Computed values

zinc-blende aluminium antimonide was studied in B3PW91, where its theoretical lowest direct bandgap equals 2.912 eV. Measurements on AlSb (F-43m) find a smallest direct gap of 2.22 eV (single crystal, 300 K, p-type, electroreflectance). Within DFT-PBE, SiGa in Fm3̄m, No. 225 is found to have a DOS within ~0.2 eV of EF of 0.442 states/eV per atom, a mean Fermi velocity ⟨vF⟩ of 13.26 10⁵ m/s and a structural energy difference relative to the I4̄m2 form of 45.27 meV atom⁻¹. GeSc₂Se₂Te₂ in I4̄m2, No. 119 (+2% biaxial strain in the (001) plane) was studied in DFT-PBE (remark: doubtful), where its hole conductivity effective mass (directional harmonic mean) equals 0.327 m_0. Within DFT-PBEsol, CaHgGeSb₂ in P6̄m2, No. 187 (-2.4% biaxial strain in the (0001) plane) is found to have a cell volume per atom of 30.1 Å³ per atom. ordered Ge₀.₅Si₀.₅O₂ in C2, No. 5 (-0.8% biaxial strain in the (001) plane) was studied in DFT (LDA), where its strain energy per atom equals 0.610 meV atom⁻¹ and its ⟨σ∥⟩ (tension positive) equals -0.503 GPa. Within DFT-r2SCAN, LuCu6Al6 in Immm (remark: doubtful: it includes the strain energy of another functional's geometry) is found to have a heat of formation of -0.37 eV atom⁻¹. Sb in Pm-3m (at 0.5 GPa) was studied in DFT-r2SCAN, where its cell volume per atom equals 29.2 Å³ per atom. In experiments on Sb (Pm-3m) at ambient pressure, the volume is 31.55 Å³/atom (diffraction). Within DFT-PBE, TiGeO₄ in Cmmm, No. 65 (remark: without LO-TO splitting) is found to have a top zone-centre optical mode of 772 1/cm. trirutile-type magnesium ditantalate (at 4 GPa) was studied in DFT-PBEsol, where its static relative permittivity equals 28.4. In the lab, MgTa2O6 (P42/mnm) at ambient pressure shows a static permittivity of 28 (powder, microwave dielectric measurement). LiY2ZnIn2 in P-6m2 was studied in PET-OMat-S (machine-learned potential), where its arithmetic mean of the Voigt and Reuss shear moduli equals 29.23 GPa, its polycrystalline Young's modulus (Hill) equals 73.94 GPa, its elastic stiffness coefficient c11 equals 101.5 GPa, its elastic stiffness coefficient c12 equals 29.21 GPa, its elastic stiffness coefficient c13 equals 39.09 GPa and its elastic stiffness coefficient c33 equals 62.26 GPa. Pb2TiRuO6 in I4/m was studied in DFT-HSE06, where its max. atomic spin moment ms equals 1.171 μB. SnSi3C2Ge2 in Amm2 was studied in PET-OMAD-S (machine-learned potential), where its cell volume per atom equals 16.4 Å³ per atom.